Crystal	Space group	Case	Method	Remark	Highest optical phonon frequency at Γ [cm^-1]	experiment
HgZnTe2	R3m, no. 160	ε_biax = +1% in the (0001) plane	Stillinger-Weber (force field)	without LO-TO splitting	264	-
Ni8GeSi7	R3	-	MACE-MPA-0 (machine-learned potential)	without LO-TO splitting	362	-
CdZnTe2	P-4m2, no. 115	-	MACE-MPA-0 (machine-learned potential)	without LO-TO splitting	152	-
Sb3V3N8	Pm, no. 6	-	PET-OMAD-S (machine-learned potential)	without LO-TO splitting	938	-
ErVC2	R-3m, no. 166	-	SevenNet-0 (machine-learned potential)	without LO-TO splitting	634	-
PbPtCo2O4	P2/m, no. 10	-	PET-MAD-S 1.6 (machine-learned potential)	without LO-TO splitting	632	-
wurtzite ZnTe	-	-	revPBE+D3	without LO-TO splitting	182	ZnTe (zinc blende, F-43m): highest zone-centre phonon 177 cm⁻¹ (single crystal, 300 K, off-resonance Raman)
Cd2SSe	P3m1, no. 156	ε_biax = +1.5% in the (0001) plane	PBE+D4	without LO-TO splitting	256	-
PdCdP4	Pc, no. 7	-	PET-MAD-S 1.6 (machine-learned potential)	without LO-TO splitting	456	-
Al2AsSb	P3m1	-	DFT (r2SCAN)	without LO-TO splitting	361	-
MoAl2	Fm-3m, no. 225	-	DFT-PBEsol	without LO-TO splitting	282	-
InGaN2	P3m1, no. 156	ε_biax = +2% in the (10-10) plane	PET-OMat-S (machine-learned potential)	without LO-TO splitting	593	-
rock-salt SnSb	-	-0.5% axial strain in the [001] direction	MACE-MPA-0 (machine-learned potential)	without LO-TO splitting	66	-
rock-salt ScN	-	-	DFT-PBE	without LO-TO splitting	294	ScN (Fm-3m): highest zone-centre phonon 340.7 cm⁻¹ (film, spectroscopic ellipsometry)
Sr3PbF8	Pm-3m, no. 221	-	PBEsol+D3	without LO-TO splitting	367	-
wurtzite GaSb	P63mc, no. 186	-1.5% axial strain in the [0001] direction	DFT-PBEsol	without LO-TO splitting	224	unstrained GaSb (zinc blende, F-43m): highest zone-centre phonon 225.6 cm⁻¹ (Raman scattering)